First-principles data

| formula | space group | system | method | remark | result | expt. |
|---|---|---|---|---|---|---|
| Sn2Ag3Au3 | Pm | - | DFT (PBE) | - | density 12.24 g/cm³; mean distance to the nearest neighbour 2.931 Å; lattice constant a 5.927 Å; lattice constant b 5.019 Å; lattice constant c 6.012 Å; β of the conventional cell 119.0 ° | - |
| Pt3FeNi4 | I4/mmm | - | DFT (PBEsol) | - | density of states at the Fermi level 1.194 states/eV per atom; largest spin moment on one atom 3.099 μB | - |
| NiCo2VSi2 | Pmn21 | at 6 GPa | DFT (PBE) | - | volume 11.4 Å³/atom | - |
| TaAlO4 | P-4m2 | - | DFT (PBEsol) | - | volume 9.7 Å³/atom | TaAlO4 (C2/m): volume = 11.73 Å³/atom (diffraction) |
| IrY | Pm-3m | on the lattice of LuIr | rVV10 | - | theoretical band gap 0.00 eV | - |
| Ta2Nb | P-3m1 | on the lattice of NbW2 | DFT (PBEsol) | - | theoretical band gap 0.00 eV | - |
| AlScBi2O6 | P4/mmm | - | DFT (PBE) | - | formation energy -2.01 eV/atom | - |
| ZnMgO2 | Cm | - | DFT-LDA | - | volume 11.6 Å³/atom | - |
| Bi2Mn2Ba | I4/mmm | - | DFT (PBE) | not the ground state | magnetic moment 1.56 μB/atom | - |
| Mo3CrO12 | Pm | +1% uniaxial strain along [010] | rVV10 | doubtful | shortest distance from O to its first shell of neighbours 1.579 Å | - |
| YAgF2I2 | R3m | - | PBE+rVV10L | - | theoretical smallest direct gap 0.874 eV | - |
| Sn6CuAu5 | P-3m1 | - | MS2 | - | theoretical band gap 0.00 eV | - |